{"compound": "MgV2O6", "space_group": "C2/m", "method": "DFT-PBEsol", "remark": "without LO-TO splitting", "highest phonon wavenumber at q = 0 (without LO–TO splitting) [cm^-1]": 1009, "experiment": "highest zone-centre phonon = 925 cm⁻¹ (powder, Raman)"}
{"compound": "dipotassium ditelluride", "space_group": "P63/mmc", "method": "DFT-r2SCAN", "remark": "without LO-TO splitting", "highest phonon wavenumber at q = 0 (without LO–TO splitting) [cm^-1]": 175}
{"compound": "monoclinic lithium manganese(III) oxide", "method": "MACE-MPA-0 (machine-learned potential)", "remark": "not the ground state; without LO-TO splitting", "highest phonon wavenumber at q = 0 (without LO–TO splitting) [cm^-1]": 558, "experiment": "LiMnO2 (Pmmn): highest zone-centre phonon = 657 cm⁻¹ (powder, Raman)"}
{"compound": "ZrCdZn2", "space_group": "F-43m", "method": "DFT-PBEsol", "remark": "without LO-TO splitting", "highest phonon wavenumber at q = 0 (without LO–TO splitting) [cm^-1]": 191}
{"compound": "Cu3Ir4Si2", "space_group": "P-3m1", "method": "MACE-MPA-0 (machine-learned potential)", "remark": "without LO-TO splitting", "highest phonon wavenumber at q = 0 (without LO–TO splitting) [cm^-1]": 296}
{"compound": "CaTlO6I", "space_group": "P312", "method": "SevenNet-0+D3(BJ) (machine-learned potential)", "remark": "without LO-TO splitting", "highest phonon wavenumber at q = 0 (without LO–TO splitting) [cm^-1]": 637}
{"compound": "Rb2PdF3Br", "space_group": "Amm2", "method": "PET-MAD-S 1.6+D3(BJ) (machine-learned potential)", "remark": "without LO-TO splitting", "highest phonon wavenumber at q = 0 (without LO–TO splitting) [cm^-1]": 501}
{"compound": "CrSn4", "space_group": "Im-3m", "system": "using the CrAl4 cell parameters", "method": "DFT-HSE06", "remark": "without LO-TO splitting", "highest phonon wavenumber at q = 0 (without LO–TO splitting) [cm^-1]": 448}
{"compound": "RbYS2", "space_group": "P63/mmc", "system": "(10-10) in-plane biaxial strain of +2.25%", "method": "DFT (LDA)", "remark": "without LO-TO splitting", "highest phonon wavenumber at q = 0 (without LO–TO splitting) [cm^-1]": 308}
{"compound": "Na2Li2SnO4", "space_group": "C2/m", "system": "+1.5% uniaxial strain along [100]", "method": "DFT-PBEsol", "remark": "without LO-TO splitting", "highest phonon wavenumber at q = 0 (without LO–TO splitting) [cm^-1]": 584}
{"compound": "ordered MgZn0.5Cd0.5HfO4", "space_group": "Imm2", "method": "DFT-HSE06", "remark": "without LO-TO splitting", "highest phonon wavenumber at q = 0 (without LO–TO splitting) [cm^-1]": 701}
{"compound": "tin(II) iodide", "space_group": "P3m1", "system": "shear strain of +2.25% between the [0001] and [1-100] directions", "method": "r2SCAN+rVV10", "remark": "without LO-TO splitting", "highest phonon wavenumber at q = 0 (without LO–TO splitting) [cm^-1]": 152}